First-principles data

Formula & Symmetry & Case & Functional & Remark & Result & experimental value \\
\hline
WMoO4Br4 & Pm, monoclinic & two-dimensional structure, 1 layer thick & HSE06@PBE & - & E_vac − E_VBM 7.6 eV & - \\
In2AlGaP3As & Amm2, orthorhombic & - & r2SCAN & - & crystal density 4.362 g/cm³; mean nearest-neighbour (NN) spacing 2.438 Å; cell parameter a 4.052 Å; b 8.073 Å; unit-cell parameter c 11.50 Å; mean interatomic distance between gallium and its 4 nearest neighbouring atoms 2.412 Å & - \\
TaTi3Si4 & Pmmm, orthorhombic & point defect Si_Ti (q = 0) (site 2 of 3), 32-atom host supercell & r2SCAN & - & average DOS within approximately ±0.4 eV of the Fermi level 0.510 states/eV per atom & - \\
CdZnCl4 & C2/m & sheet, 2 layers & MACE-MPA-0+D3(BJ) (machine-learned potential) & - & cleavage energy Ecl 0.2 J/m^2 & - \\
SnC (tin carbide) & P6_3mc, hexagonal & point defect N_C (site 2 of 3), sublattice concentration 1/18 & HSE06 & - & computed largest gap near EF 0.935 eV; computed energy separation between the highest filled and lowest empty states 0.000 eV & - \\
Ti3GaAl2 & P2/m & (001) surface, 13.9 Å film & LDA & doubtful: it includes the strain energy of another functional's geometry & specific surface energy 2.0 J/m^2 & - \\
AuCu3-type YIn3 & Pm-3m & (111) surface, 7.9 Å film & rVV10 & doubtful & average DOS within approximately ±0.2 eV of the Fermi level 0.650 states/eV per atom & - \\
PbBr2 (lead bromide) & - & two-dimensional structure & HSE06@PBE & - & E_vac − E_VBM 7.6 eV & - \\
Na4AgCl5 & Immm & (100) surface, 6.0 Å film & PBE & - & mean nearest-neighbour (NN) spacing 2.765 Å; slab thickness between the outermost nuclei 4.031 Å; shortest nearest-neighbor distance 2.676 Å & - \\
Ge2Sn3SiN8 & Pm, monoclinic & point defect C_N (site 3 of 8), 12.5% C substitution & revTPSS & - & total spin moment ms of the cell 1 Bohr magnetons; maximum site-projected spin moment 0.379 Bohr magnetons & - \\
lautite (CuAsS) & - & - & r2SCAN & - & average DOS within approximately ±0.4 eV of the Fermi level 0.074 states/eV per atom & - \\
Ba2ZrTiO6 & P4/mmm, tetragonal & - & r2SCAN & - & computed band-gap energy 2.7 eV & Ba2ZrTiO6 (alloy, Pm-3m): band gap 3.3 eV (diffuse reflectance) \\